Simulation summary

| Crystal | Symmetry | Case | Functional | Remark | Result | experiment |
|---|---|---|---|---|---|---|
| As2GaIn | P3m1 | - | PBE+D3 | - | atomic volume 26 Å^3/atom | - |
| As2Ga3P | P3m1 | - | PET-OMAD-S (machine-learned potential) | - | Voigt–Reuss–Hill shear modulus 38.57 GPa; Young's modulus (Voigt–Reuss–Hill average) 97.40 GPa; C11 128.4 GPa; C12 43.33 GPa; C13 34.05 GPa; C33 136.2 GPa | - |
| WN | P63mc | - | SCAN | - | near-Fermi-level density of states (DOS, window half-width ≈ 0.2 eV) 0.659 states/eV per atom; mean carrier speed at the Fermi energy 4.182 10⁵ m/s | - |
| AlAsGaN | Pmm2 | at the lattice parameters of GaAlNP | revPBE | - | near-Fermi-level density of states (DOS, window half-width ≈ 0.2 eV) 0.136 states/eV per atom | - |
| HLiNbO6Sb | R3 | - | GGA-PBE | - | conduction-band effective mass 0.96 m_e | - |
| VNbS2Se2 | P3m1 | - | PBE+D3(BJ) | - | near-Fermi-level density of states (DOS, window half-width ≈ 0.2 eV) 0.621 states/eV per atom; near-EF spin polarization -18.54 %; highest spin magnetic moment among all atomic sites 0.809 μ_B | - |
| Li2O6TiW | P4/m | - | GGA-PBEsol | - | formation energy -2.4 eV atom⁻¹ | - |
| indium nitride (InN) | - | - | GGA-PBE | doubtful | C44 45.27 GPa; polycrystalline Poisson's ratio ν (Hill average) 0.313; estimated Vickers hardness (empirical correlation) 7.768 GPa; polycrystalline P-wave velocity 5.367 km/s; transverse sound velocity vt of the polycrystalline aggregate 2.802 km/s; θD from elastic constants 367.9 K | Vickers hardness 11.2 GPa, Debye temperature 660 K (298 K); InN (P63mc): C44 55 GPa (film, grazing-incidence inelastic x-ray scattering) |
| germanium dioxide (GeO2) | C2221 | - | HSE06@PBE | - | calculated minimum direct band gap 5.380 eV | GeO2 (rutile, P42/mnm): band gap 4.68 eV (10 K, optical absorption) |
| MgF2 | Pa-3 | at 5 GPa | r²SCAN | - | conduction-band effective mass 0.51 m_e | - |
| BaCaHf2O6 | P4/mmm | - | SevenNet-0 (machine-learned potential) | - | formation energy -3.4 eV atom⁻¹ | - |
| GeSi11 | Cm | -1.6% biaxial strain in the (001) plane | GFN1-xTB (tight binding) | - | energy relative to the unstrained structure 5.230 meV/atom; half-trace of the in-plane stress tensor (compression negative) -2.423 GPa | - |
| MoS8TaW2 | Pmm2 | shear strain of +2.25% between the [100] and [001] directions | r2SCAN+D3(BJ) | - | mean nearest-neighbor separation 2.405 Å; min. Ta–1NN distance 2.424 Å; maximum first-shell bond length around tantalum 2.450 Å | - |
| MgO4Zn3 | Amm2 | - | PBE0@PBE | - | calculated minimum direct band gap 3.858 eV | MgO4Zn3 (alloy, P63mc): band gap 3.83 eV (film, optical absorption) |
| hexagonal diamond silicon | - | (10-10) biaxial strain, ε = -1% | LDA | without LO-TO splitting | highest Γ-point phonon frequency 524 1/cm | unstrained Si (4-layer polytype, P63/mmc): highest zone-centre phonon 516 cm⁻¹ (powder, Raman at room temperature) |
| AuCu2AsSe4 | P-42m | - | PET-MAD-S 1.6 (machine-learned potential) | - | formation energy -0.1 eV atom⁻¹ | - |